| Crystal | Space group | Case | Theory | net spin moment [μB per atom] | measured |
|---|---|---|---|---|---|
| FrFeF6 | R-3m | constrained to the FrRuF6 lattice | r2SCAN+rVV10 | 0.38 | - |
| Ta2Ti2CN3 | P3m1 | - | DFT (r2SCAN) | 0.21 | - |
| SrIrFeB2 | I-4m2 | - | AM05+SOC | 0.10 | - |
| Ba2Er2O5 | C2/m | biaxially strained by +2.25% in the (010) plane | hybrid DFT (HSE06) | 0.67 | - |
| Mn3Si | Fm-3m | uniaxial [001] strain of -3.6% | AM05 | 0.31 | - |
| ordered VS1.5Te0.5 | P3m1 | constrained to the Ge2S3Te lattice | r2SCAN+rVV10 | 0.39 | - |
| Ba2SrMn2O8 | R-3m | biaxially strained by -1.5% in the (0001) plane | HSE12 | 0.31 | - |
| TaMo2CrN2 | P4mm | - | DFT (LDA) | 0.31 | - |
| La2TiTe | R-3m | on the lattice of La2IrTe | PBEsol+SOC | 0.49 | - |
| Cu2InO4 | I41/a | - | DFT (r2SCAN) | 0.14 | - |
| TiFeCoSi | F-43m | biaxially strained by +0.75% in the (001) plane | LAK | 0.25 | unstrained TiFeCoSi (F-43m): saturation moment per atom 0.3108 μB (magnetometry) |
| Ca2FeO3 | Immm | - | r2SCAN-L | 0.43 | - |